According to PBE, Fe4CdB4Pb (space group Cmmm, #65) (at 16 gigapascals) has a first-shell B bond distance (max.) of 1.762 Å and a change in cell volume of -9.380 %.
When BP (F-43m) is measured, the volume is 11.68 Å³/atom (diffraction). At the rev-vdW-DF2 level, BP (space group P63/mmc) shows a volume per atom of 16 Å³/atom.